First-principles data

Within HSE06 hybrid DFT, MgInAlO4 (space group Cmcm, No. 63) is found to have a theoretical smallest direct band-gap energy Eg,dir of 3.92 eV and a theoretical E_gap with SO coupling of 3.76 eV. Within r2SCAN meta-GGA, MgNiAl4 (space group Pmma, No. 51) is found to have a modulus of rigidity (G) of 59 GPa and a modulus of elasticity in tension of 146 GPa. Within band alignment in G0W0 (on r2SCAN's bands), the (001) facet of SnS3 (space group P21/m, No. 11) (remark: about 0.3 eV less on a face of like energy) is found to have a conduction-band margin for H₂ generation at pH 7 from one-shot GW of -0.40 eV and a limiting overpotential available for splitting neutral water at the most stable facet from one-shot GW of -0.40 eV. PmCd2Sn (space group P4/mmm, No. 123) was studied in r2SCAN meta-GGA, where its enthalpy of formation equals -0.50 eV/atom. SnTe2 (space group P-3m1, No. 164) was studied in r2SCAN+rVV10, where its crystallographic density Dx equals 6.71 g/cm³, its energy above the lowest-energy combination of other phases equals 53 meV per atom, its cohesive energy equals 2.93 eV/atom and its DOS(EF) equals 0.52 per eV per atom. Within r2SCAN+rVV10, Ba5P4 (space group Cmce, No. 64) is found to have a modulus of rigidity (G) of 20 GPa and a modulus of elasticity in tension of 51 GPa. Within HSE06 hybrid DFT, CdAlSbSe (space group Pca21) is found to have a theoretical bandgap energy of 1.78 eV. Within HSE06 hybrid DFT, BaAl2Sb2O7 (space group R32, No. 155) is found to have a theoretical smallest direct band-gap energy Eg,dir of 4.73 eV. Sr24Hf5SnO36 (space group P-3) was studied in r2SCAN0, where its net magnetic moment μ equals 0.00 μB per atom. Within r2SCAN meta-GGA, La2Rh2In (space group C2/c, No. 15) is found to have an average volume per atom of 23.6 Å³/atom. Within r2SCAN meta-GGA, La3Al2Sn2 (space group Immm) is found to have a maximum local magnetic moment of 0.20 μ_B, a saturation magnetization of 0.00 T, a Fermi-level spin polarization magnitude of 0.00 % and a lowest energy among non-FM spin configurations, referenced to FM of -7 meV per magnetic atom. Within rev-vdW-DF2, SbTe2 (space group P-3m1, No. 164) is found to have an average volume per atom of 31.9 Å³/atom. Within r2SCAN+rVV10, a neutral Sb vacancy in ScSbTe3 (space group Pnma) (Sb-rich) is found to have a defect formation energy of 1.57 eV. Within r2SCAN, against HSE06's band edges, interstitial Mg in X2-Y2SiO5 (space group C2/c) is found to have a depth of the donor charge transition level from the CBM of 0.99 eV and a depth of the deepest CTL from the closest band edge of 1.04 eV. ZnBeTe2 (space group I-42d, No. 122) was studied in HSE06 hybrid DFT, where its theoretical bandgap energy equals 2.80 eV. AgCrSe2 (space group R3m, No. 160) was studied in HSE06 hybrid DFT, where its theoretical bandgap energy equals 1.24 eV. Experimentally, it has a band gap of 0.5 eV (ordered layered phase, single crystal, optical conductivity from reflectivity). Within r2SCAN meta-GGA, the (010) facet of Cd3UO6 (space group P21/c, No. 14) is found to have a VBM depth below vacuum of 6.68 eV. Within r2SCAN meta-GGA, Mg2(BO3)F (space group Pnma, No. 62) is found to have a modulus of rigidity (G) of 65 GPa and a modulus of elasticity in tension of 167 GPa. ZnAlPS (space group R3m, No. 160) was studied in r2SCANh, where its theoretical bandgap energy equals 3.08 eV. KGdS2 (space group R-3m, No. 166) was studied in r2SCAN meta-GGA, where its average volume per atom equals 26.5 Å³/atom. When KGdS2 (R-3m) is measured, the volume is 26.29 Å³/atom (293 K, diffraction). Within r2SCAN meta-GGA, the (100) facet of FeNiSb4 (space group P21/c, No. 14) is found to have a specific surface energy of 0.65 J/m². Within r2SCAN meta-GGA, the (111) facet of BaLaGaO4 (space group P212121, No. 19) is found to have a specific surface energy of 1.08 J/m². MgHf2O5 (space group Cmcm) was studied in HSE06 with spin-orbit coupling where it matters, over all directions, where its effective mass of electrons equals 0.50 m_0. Na4SeS (space group P4/mmm, No. 123) was studied in HSE06+D3, where its enthalpy of formation equals -1.25 eV/atom. Within r2SCAN meta-GGA, Zn2HfO4 (space group C2/m) is found to have a hole polaron level depth (ε_pol − E_VBM) of 1.25 eV and a hole self-trapping energy of 0.291 eV. Within r2SCAN meta-GGA, the (221) surface of Fe3Pd5 (space group Cmmm) is found to have a r2SCAN-calculated hydrogen adsorption energy ΔE_H of -0.414 eV. Within r2SCANh, Ba4Zr3TiO12 (space group R3m, No. 160) (spin-paired calculation) is found to have an average volume per atom of 14.2 Å³/atom. Within r2SCAN+U, Zn2CoTeO6 (space group C2/c, No. 15) is found to have a crystallographic density Dx of 5.97 g/cm³ and an energy above the lowest-energy combination of other phases of -17 meV per atom. Within r2SCAN meta-GGA, the (100) facet of Ta3WRu (space group Cmcm, No. 63) is found to have an electron work function of 4.65 eV. Within r2SCAN meta-GGA, Ba2Fe6O11 (space group Pnnm, No. 58) is found to have a bulk elastic modulus of 100 GPa. Within r2SCAN+U, tetragonal spinel CuCr2O4 is found to have an average volume per atom of 10.2 Å³/atom. In the lab, it shows a volume of 10.10 Å³/atom (293 K, diffraction). The (041) facet of MnFe2Ge3 (space group Cmmm, No. 65) was studied in r2SCAN meta-GGA, where its electron work function equals 4.50 eV.